Simulation summary

PBEsol gives ordered InGa0.5Al0.5O3 (space group P-6m2) an electron band mass of 0.23 m_0. LDA predicts that Fe (space group I4/mmm) (-1.6% uniaxial strain along [100]) has a density of states within about 0.4 eV of the Fermi energy of 1.253 states/eV per atom, a largest on-site spin moment of 1.419 μ_B, an E_strain of 4.120 meV/atom and a uniaxial stress (+ tensile, − compressive) of -9.853 GPa. Experiment gives unstrained Fe (γ, Fm-3m) an ordered moment of 0.7 μB (for Fe, neutron diffraction). HSE06@PBE predicts that LiNa2ClBr2 (space group P3m1) has a theoretical energy band gap of 5.38 eV. PBEsol predicts that VW2CN2 (space group Amm2) has an enthalpy of formation of -0.56 eV/atom. PBEsol predicts that WMo6 (space group Fmmm) (+2.25% biaxial strain in the (001) plane) has a maximum distance from Mo to its first-shell neighbors of 2.775 Å and an ε⊥ (normal to the (001) plane) of -1.974 %. LDA gives Cu7Ag2NiIr2 (space group Pmm2) an enthalpy of formation of 0.18 eV/atom. r2SCAN gives Al (space group Im-3m) (at 2 GPa) a density of states within about 0.2 eV of the Fermi energy of 0.379 states/eV per atom, an average Fermi velocity of 16.71 10⁵ m/s, a single-crystal elastic constant C11 of 68.28 GPa, a single-crystal elastic constant C12 of 105.4 GPa and a single-crystal elastic constant C44 of 64.32 GPa. PBE+U gives TmMn3Fe4O12 (space group Immm) an atomic volume of 10.6 Å^3/atom. PBE predicts that bismuth monotelluride (BiTe) (space group R-3m) (+1% biaxial strain in the (0001) plane) has an atomic volume of 33.9 Å^3/atom. In experiments on unstrained BiTe (P-3m1), the volume is 33.89 Å³/atom (diffraction). LDA gives ordered Hf0.5Zr0.25Ti0.25O2 (space group P-42m) (-1% biaxial strain in the (001) plane) an ε⊥ (normal to the (001) plane) of 0.689 %. LDA gives BiIn3O6 (space group R3) a Debye temperature from elastic constants of 365.3 K. PBEsol gives copper metastannate (CuSnO3) (space group R-3) a density of states within about 0.2 eV of the Fermi energy of 0.540 states/eV per atom, a spin polarization ratio near the Fermi energy of -99.61 % and a largest on-site spin moment of 0.614 μ_B. MACE-MPA-0 (machine-learned potential) predicts that ZnGeSi2N4 (space group I-4) has an atomic volume of 11.6 Å^3/atom. PBEsol gives ordered Cd0.5Zn0.5O (space group P-4m2) (+1.2% biaxial strain in the (001) plane) an atomic volume of 14.0 Å^3/atom. LDA gives dilithium metasilicate (Li2SiO3) (space group Cmc21) an electron band mass of 0.57 m_0. HSE06@PBE predicts that ordered Hf0.5Zr0.5SiO4 (space group I-4m2) has a theoretical energy band gap of 6.97 eV.